DFT results

When trigonal ZnCd2Te3 [P3m1] (biaxially strained by +1% in the (0001) plane) is calculated with Stillinger-Weber (force field), the volume is 32.3 Å³/atom.
We ran r2SCAN on InGa3N4 [P-4m2] (+2.25% uniaxial strain along [100], other dimensions held) and found that its energy relative to the unstrained cell is 6.191 meV/atom and its uniaxial stress, positive in tension is 7.143 GPa.
We ran HSE06 on orthorhombic In2V3TiHf2C2 [Fmmm] and found that its volume is 15.1 Å³/atom.
Measurements on unstrained VBiO4 (dreyerite, I41/amd) find a density of 6.25 g/cm³ (X-ray). Measurements on unstrained VBiO4 (dreyerite, zircon type, I41/amd) find a = 7.303, c = 6.458 Å. We ran r2SCAN on tetragonal zircon VBiO4 [I41/amd] (biaxially strained by -1.6% in the (001) plane) and found that its lattice constant a is 7.187 Å, its lattice constant c is 6.512 Å, its density is 6.397 g/cm³, its mean distance to the nearest neighbour is 1.815 Å, its shortest distance from Bi to its first shell of neighbours is 2.342 Å and its longest distance from Bi to its first shell of neighbours is 2.527 Å.
We ran HSE06 on orthorhombic CdSO4 [Pmn21] (same cell size and shape as MgSO4) and found that its computed band gap is 6.01 eV.
When monoclinic CaGeP2O8 [C2/m] (same cell size and shape as SrGeP2O8) is calculated with HSE06, the computed smallest direct gap is 6.337 eV.
When rhombohedral IrRbS2 [R-3m] is calculated with WC, the hole mass (harmonic mean over directions) is 0.817 m_e.
When cubic MnVNb2 [Fm-3m] is calculated with MACE-MPA-0 (machine-learned potential), the lowest optical phonon at the zone centre (negative if imaginary) is 180.6 cm⁻¹.
We ran TM on Ni5GeGa [P4/mmm] and found that its formation energy is -0.21 eV/atom.
We ran WC on rhombohedral AlRuBiLaO6 [R3] and found that its volume is 11.6 Å³/atom.
We ran HSE06 on CdZnSi2As4 [I-4] (+2% biaxial strain in the (100) plane, other dimensions held) and found that its mean distance to the nearest neighbour is 2.442 Å, its shortest distance from Zn to its first shell of neighbours is 2.533 Å and its longest distance from Zn to its first shell of neighbours is 2.539 Å.
In experiments on BN (hexagonal layered, P63/mmc), the smallest direct gap is 6.36 eV (film, 300 K, photocurrent excitation spectroscopy). When BN [F-43m] (+1.5% shear strain between [110] and [001]) is calculated with DD-r2SCANH, the computed smallest direct gap is 11.37 eV.
Experimentally, unstrained ReB2 (P63/mmc) has a volume of 9.08 Å³/atom (diffraction). When ReB2 [R-3m] (+0.8% biaxial strain in the (10-10) plane) is calculated with PBEsol, the volume is 8.9 Å³/atom.
We ran MACE-MPA-0 (machine-learned potential) on orthorhombic Al5N2P2As [Imm2] (same cell size and shape as Ga5N2P2As) and found that its lowest optical phonon at the zone centre (negative if imaginary) is 88.17 cm⁻¹.
We ran r2SCAN+D4 on orthorhombic Ga2SSe2 [Imm2] and found that its mean electron effective mass is 0.19 m_e.
When YTiAl [P4/nmm] is calculated with r2SCAN, the density is 3.984 g/cm³, the mean distance to the nearest neighbour is 2.883 Å, the lattice constant a is 4.167 Å, the lattice constant c is 7.862 Å and the mean distance from the Ti site to its 8 nearest neighbours is 2.872 Å.